Calculated properties

r2SCAN + spin-orbit coupling run on cubic CrMnIrSi (space group F-43m) finished: spin magnetisation = 0.46 T
r2SCAN + spin-orbit coupling run on PdCr2S4 (space group Fd-3m) finished: spin magnetisation = 0.44 T
r2SCAN + spin-orbit coupling run on trigonal CsGdW2O8 (space group P-3m1) finished: spin magnetisation = 0.31 T
r2SCAN + spin-orbit coupling run on cubic TaVRuAl (space group F-43m) finished: spin magnetisation = 0.58 T
r2SCAN + spin-orbit coupling run on tetragonal SrAgZn2F8 (space group I-4) finished: spin magnetisation = 0.07 T
r2SCAN + spin-orbit coupling run on monoclinic FeNi3Zn (space group C2/m) finished: spin magnetisation = 0.96 T
r2SCAN + spin-orbit coupling run on cubic KRaGdWO6 (space group F-43m) finished: spin magnetisation = 0.54 T
r2SCAN + spin-orbit coupling run on cubic VMnFeIr (space group F-43m) finished: spin magnetisation = 1.11 T
r2SCAN + spin-orbit coupling run on cubic MnRhZnGa (space group F-43m) finished: spin magnetisation = 0.80 T
r2SCAN + spin-orbit coupling run on tetragonal FeNi15Ge4 (space group P4/mmm) finished: spin magnetisation = 0.36 T
r2SCAN + spin-orbit coupling run on LaFe5Al7 (space group Imm2) finished: spin magnetisation = 0.67 T [experiment: LaFe5Al7 (phase not stated): saturation moment per atom = 0.415 μB (iron magnetization per formula unit)]
r2SCAN + spin-orbit coupling run on Fe3Ge (space group Pm-3n) finished: spin magnetisation = 1.89 T [experiment: Fe3Ge (P63/mmc): net moment = 1.64 μB/atom (give or take 0.09, at 5 K, by vibrating-sample magnetometry, on a polycrystal)]